Calculated properties

crystal; space group; theory; shear modulus G [GPa]; elastic modulus (E) [GPa]; experiment
Hf3Sc5N8; R-3m; r²SCAN+rVV10; 188; 447; -
TaHf4N4; I4/m; DFT (LDA); 161; 404; -
NiTeO4; P21/c; r²SCAN+U+rVV10; 95; 239; -
AlZn2AgTe4; I-42m; DFT-r2SCAN; 21; 56; -
YTaC2; R-3m; DFT-r2SCAN; 165; 397; -
Ti2MnPr2NaO9; P1; r²SCAN+U; 80; 205; -
Ba2VSi2O8; P4bm; DFT-r2SCAN; 44; 114; -
TcCuAl2; P4/mmm; DFT-r2SCAN; 107; 267; -
Sn3Zr5P; P63/mcm; DFT-r2SCAN; 77; 189; -
Pt8Zr; I4/mmm; r²SCAN+rVV10; 90; 244; -
Ca3AuSn3; C2/m; DFT-r2SCAN; 30; 76; -
Nb2W5Mo5; C2/m; DFT-r2SCAN; 128; 332; -
L12 Pd3Fe; -; DFT-r2SCAN; 72; 192; -
VUCsO6; P21/c; DFT-r2SCAN; 21; 54; -
Ni3Zr2; Fdd2; DFT-r2SCAN; 38; 107; -
Au7Pd5; C2/m; r²SCAN+rVV10; 43; 119; -
Ca2Ag5Zn5; Pmmm; DFT-r2SCAN; 30; 80; -
VFeCoSi; F-43m; DFT-r2SCAN; 113; 293; -
Co5Pt7; Cm; DFT-r2SCAN; 86; 229; -
Al3Fe4Si; P-1; DFT-r2SCAN; 59; 153; -
Bi3Rh2Ca3; Cmcm; r²SCAN+rVV10; 30; 78; -
PbNi2Ho2; Cmmm; DFT-r2SCAN; 31; 82; -
W12Sc7FeO48; P1; DFT-r2SCAN; 25; 61; -
AgMoO2(AsO4); P212121; DFT-r2SCAN; 25; 61; -
MnGeO4; I41md; r²SCAN+U; 141; 356; -
Sn7MnBa24O40; I-4; DFT-r2SCAN; 30; 74; -
FeGe3S8F48; C2/m; r²SCAN+rVV10; 6; 17; -
GaAu8K4; C2/m; DFT-r2SCAN; 16; 45; -
Hg8Zn3TiTe12; P1; r²SCAN+rVV10; 15; 40; -
Y2SbSe; Pmmn; r²SCAN+rVV10; 44; 111; -
W3TeO12; P1; r²SCAN+rVV10; 80; 173; -
Sc2Si2O7; P21/m; r²SCAN+rVV10; 80; 199; Sc2Si2O7 (beta (type C), C2/m): Young's modulus = 229 GPa (ceramic, 300 K, nanoindentation)